DFT results

* Ta-Zn-Ga-Mg compound TaZnGaMg [I-4m2], on the lattice of TaZnGaAl: HISS theoretical E_g 0.00 eV
* Ge3Si [P-4m2], at 8 GPa: HSE06 theoretical E_g 0.92 eV
* ScZrSi2P2 [P4mm]: PBEsol theoretical E_g 0.00 eV
* M-YNbO4: HSE06 theoretical E_g 5.23 eV [lab value: band gap = 4.55 eV (monoclinic fergusonite, powder, UV-vis diffuse reflectance)]
* Ti-Pd-Cu compound Ti6PdCu [Pm-3]: HSE06 theoretical E_g 0.00 eV
* VWO5 [Amm2]: PBEsol theoretical E_g 0.00 eV
* copper tin germanide Cu6SnGe [P-6m2]: HSE06 theoretical E_g 0.00 eV
* CsRbOsO2F4 [Cm], -3% biaxial strain in the (001) plane: B1WC theoretical E_g 2.89 eV
* Ga4P3Sb [P-43m]: SOGGA11-X theoretical E_g 2.75 eV
* Al-In compound Al3In5 [Amm2]: vdW-DF-C09 theoretical E_g 0.00 eV
* La3GeSe2 [C2/m]: HSE06 theoretical E_g 0.00 eV
* Ag2HgGeS3Te [Cm], +3% biaxial strain in the (001) plane: HSE06 theoretical E_g 0.76 eV
* Cu3In3SiSe8 [P-4], on the lattice of Cu3Ga3SiSe8: evGW@r2SCAN theoretical E_g 1.33 eV
* Na2CO3 [P63/mcm]: r²SCAN theoretical E_g 4.93 eV
* LaRu2Si2N [I4/mmm], +3% uniaxial strain along [110], other dimensions held: HSE12s theoretical E_g 0.00 eV
* Ba4SbTe2Cl [I4/mmm]: HISS+SOC theoretical E_g 1.20 eV
* monoclinic Cu2SiS3, +3% biaxial strain in the (001) plane, other dimensions held: B3LYP theoretical E_g 2.60 eV [lab value: unstrained Cu2SiS3 (Cc): band gap = 2.56 eV (powder)]
* Si2Te3S [C2]: r²SCAN theoretical E_g 1.55 eV
* Li2TlPO4 [I-42m]: HSE06 theoretical E_g 4.52 eV
* K2Al2P2S [C2/m]: HSE06 theoretical E_g 2.88 eV
* Sc-Ni-Al compound Sc2NiAl8 [P4/mmm]: HSE06 theoretical E_g 0.00 eV
* magnesium mercury zinc sulfide Mg2HgZnS4 [I-42m]: vdW-DF2 theoretical E_g 1.37 eV
* magnesium zinc sulfide MgZn3S4 [P-43m], on the lattice of Zn3CdS4: DD-RSH-CAM theoretical E_g 4.17 eV [lab value: Zn0.75Mg0.25S (alloy, P63mc): band gap = 3.95 eV (film, 300 K, optical transmission)]
* SrZn2Ga3 [P6/mmm]: HSE06 theoretical E_g 0.00 eV
* Mg3PCl3 [Pm]: vdW-DF2 theoretical E_g 1.67 eV
* BaMgOS [P63mc]: mTASK theoretical E_g 6.06 eV
* RbAuSeS2 [C2/c]: DD-RSH-CAM theoretical E_g 3.05 eV
* Al7As5Sb2 [R3m], at 6 GPa: HISS theoretical E_g 1.05 eV
* zinc aluminum sulfide ZnAl2S4 [P-42m], on the lattice of ZnAl2Se4: HSE06 theoretical E_g 3.30 eV [lab value: unstrained ZnAl2S4 (layered hexagonal): band gap = 4.36 eV]
* Mg2SnS3O [Cm]: DD-r2SCANH theoretical E_g 1.98 eV
* Ti-Mo-Co compound Ti4MoCo3 [P4/mmm]: r²SCAN theoretical E_g 0.00 eV
* BiIn2SbTe6 [Pm], -1.5% biaxial strain in the (001) plane: HSE06+D3(BJ) theoretical E_g 0.31 eV